Calculated properties

With r2SCAN meta-GGA, we obtain for CuSiP2 in No. 122 (-3.6% [100] uniaxial strain) a volume of 17.6 Å³/atom. With r2SCAN+D4, we obtain for CsCuZnSe2 in No. 67 an electron effective mass of 0.40 m_e. With r2SCAN meta-GGA, we obtain for Tl-2212 (Ba2CaCu2Tl2O8) a computed band gap of 0.00 eV. With GGA-PBEsol, we obtain for Ge4RuP4 in P1 (-2.25% uniaxial strain along [100]) an electron effective mass of 0.22 m_e. With PBEsol+D3(BJ), we obtain for C14H10Br2 in No. 14 a computed smallest direct gap of 3.413 eV. Calculations on RbLi2BrCl2 in Immm (-1.6% uniaxial strain along [010]) with r2SCAN+rVV10 (remark: doubtful) yield a hole mass (harmonic mean over directions) of 1.150 m_e. With HSE06+D3, we obtain for C4H5NO3 in No. 19 (pressurized to 2 GPa) a lattice constant a of 5.224 Å, a lattice constant b of 6.891 Å, a lattice constant c of 11.96 Å, a density of 1.776 g/cm³, a mean distance to the nearest neighbour of 1.135 Å and a shortest distance from H to its first shell of neighbours of 1.006 Å. In experiments on C4H5NO3 (P212121), a = 5.427, b = 7.242, c = 12.445 Å (133 K, diffraction, on the paper's own axes). With PET-OMat-S (machine-learned potential), we obtain for Hf5Pt4Au in P4/mmm a shear modulus (Hill average) of 27.06 GPa, a Young's modulus (Hill average) of 77.12 GPa, an elastic constant C11 of 198.4 GPa, an elastic constant C12 of 157.2 GPa, an elastic constant C13 of 159.5 GPa and an elastic constant C33 of 192.7 GPa. Calculations on MnFe5Al4 in No. 123 with PBEsol+DMFT yield a largest lasting moment of a d shell in the paramagnet of 1.874 μB and a largest instantaneous moment of a d shell of 2.576 μB. Calculations on Pd10CdGaAs2 in No. 47 with r2SCAN+rVV10 (remark: doubtful: it includes the strain energy of another functional's geometry) yield a formation energy of -0.46 eV/atom. Calculations on FeCuSi in No. 63 with GGA-PBEsol yield a formation energy of -0.17 eV/atom. With mBJ, we obtain for K2MnF4 in No. 69 a magnetic moment of 0.00 μB/atom. With GGA-PBEsol, we obtain for Ca4Hf3O10 in No. 139 an electron effective mass of 0.51 m_e. With DFT-LDA, we obtain for Cu2MoCl6 in No. 148 a density of states within about 0.2 eV of the Fermi level of 0.477 states/eV per atom, a spin polarisation near the Fermi level of 99.98 % and a largest spin moment on one atom of 1.638 μB. With r2SCAN meta-GGA, we obtain for Mn2AlB2 MAB phase in Cmmm (-1.2% biaxial strain in the (100) plane) a density of states within about 0.2 eV of the Fermi level of 0.309 states/eV per atom, a spin polarisation near the Fermi level of 34.53 % and a largest spin moment on one atom of 0.464 μB. Measurements on unstrained Mn2AlB2 (Cmmm) find an ordered moment of 0.71 μB (for Mn, at 1.6 K, by neutron diffraction). Calculations on Ca3PtPd8 in R-3m with TM yield a volume of 18.1 Å³/atom.